We ran r2SCAN on α-magnesium hydride in P4₂/mnm, No. 136 and found that its atomic volume is 10.0 Å³ per atom. Experiment gives it a volume of 10.27 Å³/atom (diffraction).
When F₆PbPt in R3̄m, No. 166 is calculated with r2SCAN+rVV10, the atomic volume is 13.3 Å³ per atom.
When Na4Ba5W7O28 in P2 is calculated with r2SCAN, the atomic volume is 16.9 Å³ per atom.
We ran r2SCAN+rVV10 on Zn₄Si₂O₇(OH)₂·H₂O in Imm2, No. 44 and found that its atomic volume is 11.4 Å³ per atom. When Zn4Si2O7(OH)2·H2O (Imm2) is measured, the volume is 11.48 Å³/atom (diffraction).
We ran r2SCAN+rVV10 on CaCuFTe in P4/nmm, No. 129 and found that its atomic volume is 18.5 Å³ per atom.
We ran r2SCAN+rVV10 on AuCuNa₄Sb₂ in Pnnm, No. 58 and found that its atomic volume is 24.4 Å³ per atom.
We ran r2SCAN on KNa4(CN2)2(N3) in C2/m and found that its atomic volume is 13.5 Å³ per atom.
We ran r2SCAN on KScP2O7 in R3 and found that its atomic volume is 14.3 Å³ per atom. In the lab, KScP2O7 (P21/c) shows a volume of 14.15 Å³/atom (293 K, diffraction).
We ran r2SCAN on BaGeTeO6 in P312 and found that its atomic volume is 14.7 Å³ per atom.
We ran r2SCAN+rVV10 on lithium hexatitanate in C2/m, No. 12 and found that its atomic volume is 12.3 Å³ per atom. In the lab, it shows a volume of 12.32 Å³/atom (diffraction).
When MgPd₂Si in Fm3̄m, No. 225 is calculated with r2SCAN, the atomic volume is 14.3 Å³ per atom.
When AgHPd₃ in Pm3̄m, No. 221 is calculated with PBE, the atomic volume is 13.2 Å³ per atom.